Compound	Symmetry	System	Method	Remark	Calculated Eg^dir [eV]	observed
rock-salt CeN	-	-	r2SCAN0	-	1.64	-
BaHgS2	Pmc21	-	HSE06+D3	-	2.06	-
BaGa2Ge2O8	P21/c	-	HSEsol	-	5.37	-
RbAuI3	C2/m	-	GGA-PBE	-	0.96	-
IrSb3	Im-3	on the r2SCAN structure	CAM-B3LYP	-	2.75	-
brucite Mg(OH)2	-	-	r2SCANh	-	6.16	-
α-CsCl	Pm-3m	on the r2SCAN+rVV10 structure	G₀W₀@r2SCAN	-	8.46	band gap = 8.3 eV
Zn2SiO4	R-3	-	PBE0	-	5.53	band gap = 5.4 eV (willemite)
LaCuOTe	P4/nmm	-	PBE0	-	2.95	band gap = 2.4 eV (powder, optical measurement)
AlVTe2O8	P21/c	-	HSE06+D3	-	4.03	band gap = 2.9 eV (UV-vis diffuse reflectance)
RbBa2P5O15	Pc	-	LAK	-	5.84	-
AuTeI	P21/c	on the r2SCAN+rVV10 structure	LAK	-	1.20	optical gap = 0.9 eV (approximate value, spectral reflectance)
scheelite-type CaMoO4	-	-	vdW-DF-cx	-	3.34	band gap = 3.79 eV (tetragonal scheelite, powder, UV-vis diffuse reflectance)
calcium ferrite-type SrIn2O4	-	on the r2SCAN structure	PBE0	-	4.23	band gap = 3.8 eV (orthorhombic, powder, UV-vis diffuse reflectance)
Cs2ZnSn3Se8	P212121	on the r2SCAN+rVV10 structure	TASK	-	2.10	band gap = 2.12 eV (orthorhombic)
NdScO3	Pnma	on the r2SCAN structure	HSE	4f levels left out	6.15	NdScO3 (Pnma): band gap = 5.52 eV (film, ellipsometry)